Calculated properties

Formula & Space group & Case & Theory & Remark & Result & measured \\
\hline
YCo2Si2 & I4/mmm & on the lattice of YCo2Ge2 & PBE & - & calculated bandgap energy 0.0 eV & - \\
rhombohedral LiCa$_3$MgB$_3$N$_6$ & R$\bar{3}$m & +1.2% (0001) biaxial strain & r²SCAN & - & V/N 12 Å³ per atom & - \\
rhombohedral NaBiS$_2$ & R$\bar{3}$m & -0.8% (0001) biaxial strain & PBE & - & average electron effective mass 0.24 m₀ & - \\
cubic Ta$_3$VC$_4$ & Pm$\bar{3}$m & cell parameters taken from Hf$_3$VC$_4$ & SevenNet-0 (machine-learned potential) & - & bulk modulus B 220 GPa & - \\
tetragonal Sr$_2$HfPbO$_6$ & P4/mmm & - & PBE & doubtful & hole effective mass (harmonic mean over directions) 1.358 m₀ & - \\
rhombohedral Na$_6$PBi & R$\bar{3}$m & +1.2% (0001) biaxial strain & SevenNet-0 (machine-learned potential) & - & V/N 26 Å³ per atom & - \\
orthorhombic Tl$_2$ZnFeF$_7$ & Imma & - & PBE+U & - & E$_{form}$ -2.4 eV per atom & - \\
Mg3Cd5Se2Te6 & R3m & - & LDA & - & average electron effective mass 0.12 m₀ & - \\
cubic NaLaHf$_2$O$_6$ & Fm$\bar{3}$m & - & PBE & - & relative total energy (Amm2 phase taken as zero) 81.90 meV atom⁻¹ & - \\
tetragonal Ba$_2$HfZrO$_6$ & P4/mmm & - & PBEsol & - & calculated bandgap energy 3.3 eV & - \\
monoclinic Sc$_2$InAl$_3$Cd$_3$O$_{12}$ & Cm & - & PBEsol & doubtful & hole effective mass (harmonic mean over directions) 3.417 m₀ & - \\
hexagonal Au$_2$BiSn & P$\bar{6}$m2 & - & rSCAN & - & D(E) averaged from about 0.2 eV below to about 0.2 eV above E$_F$ 0.434 states/eV per atom & - \\
orthorhombic GaSc$_5$N$_6$ & Amm2 & -1% (001) biaxial strain & r²SCAN & - & V/N 13 Å³ per atom & - \\
MgZnO2 & Cm & -2.4% uniaxial strain along [010] & TPSS & - & average electron effective mass 0.26 m₀ & - \\
rhombohedral PtMn & R$\bar{3}$m & - & PBEsol & not the ground state & calculated bandgap energy 0.0 eV & PtMn (P4/mmm): band gap 0 eV (metallic, no gap) \\
trigonal LaScAl$_2$O$_6$ & P$\bar{3}$m1 & - & PBEsol & doubtful: it includes the strain energy of another functional's geometry & E$_{form}$ -3.1 eV per atom & - \\
cubic WRuAgAl & F$\bar{4}$3m & - & PBE & - & E$_{form}$ 0.2 eV per atom & - \\
Sr2PbNbO6 & I4/m & - & PBEsol & doubtful: it includes the strain energy of another functional's geometry & relative total energy (P4/mmm phase taken as zero) -110.0 meV atom⁻¹ & - \\
ZrTiCo2Bi2 & P-4m2 & on the lattice of ZrTiCo2Sb2 & GW (G₀W₀@PBE) & - & calculated bandgap energy 1.1 eV & - \\
MnFe5 & P2/m & +1% biaxial strain in the (010) plane & PET-OMat-S (machine-learned potential) & - & V/N 11 Å³ per atom & - \\
orthorhombic TaTi$_3$Si$_4$ & Pmmm & uniaxial strain ε = -2% along [001] & PBEsol & - & largest Si–ligand distance in the first coordination shell 2.886 Å; mean lateral strain ε$_{lat}$ 0.917 % & - \\
cubic GaSb$_3$N$_4$ & P$\bar{4}$3m & - & AM05 & - & V/N 16 Å³ per atom & - \\
orthorhombic KNaNiF$_4$ & Fmm2 & -1% (001) biaxial strain & r²SCAN & - & a-axis length 5.517 Å; b-axis length 5.521 Å; c lattice constant 12.48 Å; crystal density 3.438 g/cm^3; mean nearest-neighbour distance 2.106 Å; shortest bond length from K to its first coordination sphere 2.449 Å & - \\
ZnHgSSe & P3m1 & at 1.5 GPa & r²SCAN & - & V/N 24 Å³ per atom & - \\